TiMo3Se3Te5 in P3m1, No. 156; rev-vdW-DF2; lattice constant a 3.488 Å; lattice constant c 27.06 Å; density 7.053 g/cm³; mean distance to the nearest neighbour 2.646 Å; shortest distance from Mo to its first shell of neighbours 2.566 Å; longest distance from Mo to its first shell of neighbours 2.737 Å
LiBSiO4 in I-4, No. 82; DFT (PBEsol); lattice constant a 4.407 Å; lattice constant c 6.837 Å; density 2.747 g/cm³; mean distance to the nearest neighbour 1.575 Å [expt.: a = 4.399, c = 6.837 Å]
MnFeNiO4 in Imma, No. 74, under 2.5 GPa; DFT (PBEsol); lattice constant a 5.793 Å; lattice constant b 5.800 Å; lattice constant c 8.104 Å; density 5.695 g/cm³; mean distance to the nearest neighbour 1.903 Å; shortest distance from Fe to its first shell of neighbours 1.872 Å
Cd4SeTe3 in R3m, No. 160; DFT (PBE); lattice constant a 4.616 Å; lattice constant c 45.16 Å; density 5.450 g/cm³; mean distance to the nearest neighbour 2.798 Å; shortest distance from Te to its first shell of neighbours 2.848 Å; longest distance from Te to its first shell of neighbours 2.872 Å
La3Tl in Pm-3m, No. 221; DFT (PBEsol); lattice constant a 4.969 Å; density 8.405 g/cm³; mean distance to the nearest neighbour 3.514 Å; shortest distance from La to its first shell of neighbours 3.514 Å; longest distance from La to its first shell of neighbours 3.514 Å [expt.: a = 5.06 Å (diffraction)]
NaNbO3 in R3m, No. 160; DFT (PBE); lattice constant a 5.631 Å; lattice constant c 6.969 Å; density 4.266 g/cm³; shortest distance from O to its first shell of neighbours 1.891 Å; longest distance from O to its first shell of neighbours 2.123 Å [expt.: NaNbO3 (orthorhombic, Pbcm): density = 4.55 g/cm³]
GaAlAsSb in R3m, No. 160, (0001)-plane biaxial strain: -0.8%; DFT (PBE); lattice constant a 4.188 Å; lattice constant c 20.81 Å; density 4.624 g/cm³; mean distance to the nearest neighbour 2.533 Å; shortest distance from Ga to its first shell of neighbours 2.493 Å; longest distance from Ga to its first shell of neighbours 2.615 Å
TaGeC2 in P63mc; DFT-LDA; lattice constant a 3.251 Å; lattice constant c 11.22 Å; density 8.978 g/cm³; mean distance to the nearest neighbour 2.007 Å
MoWS4 in P-6m2, -0.8% biaxial strain in the (0001) plane; rev-vdW-DF2; lattice constant a 3.143 Å; lattice constant c 12.40 Å; density 6.385 g/cm³; mean distance to the nearest neighbour 2.408 Å; shortest distance from W to its first shell of neighbours 2.411 Å; longest distance from W to its first shell of neighbours 2.411 Å
Sn2GeSiO8 in Cmmm, No. 65, under uniaxial strain of -3% in the [010] direction; DFT (PBEsol); lattice constant a 6.343 Å; lattice constant b 6.297 Å; lattice constant c 6.075 Å; density 6.380 g/cm³; mean distance to the nearest neighbour 1.854 Å; shortest distance from Si to its first shell of neighbours 1.776 Å
WS2, atomically thin sheet; DFT (PBE); lattice constant a 3.187 Å; mean distance to the nearest neighbour 2.420 Å; height between the outermost atoms 3.143 Å; shortest distance from S to its first shell of neighbours 2.420 Å; longest distance from S to its first shell of neighbours 2.420 Å
Mg3ZnF8 in Cmmm, No. 65; DFT (PBEsol); lattice constant a 6.568 Å; lattice constant b 6.586 Å; lattice constant c 6.152 Å; density 3.622 g/cm³; mean distance to the nearest neighbour 1.991 Å